1. C₄HN₅ (P2₁/c, no. 14), +1.5% strain applied along the [100] axis: r2SCAN+D3(BJ)-ATM V/N 12.4 A^3/atom; vs expt.: unstrained C4HN5 (P21/c): volume 12.52 Å³/atom (110 K, diffraction)
2. SrCuSF (P4/nmm): HSE calculated direct gap Eg,dir 2.841 eV, median photon energy of the optical transitions 7.723 eV; vs expt.: band gap 3.1 eV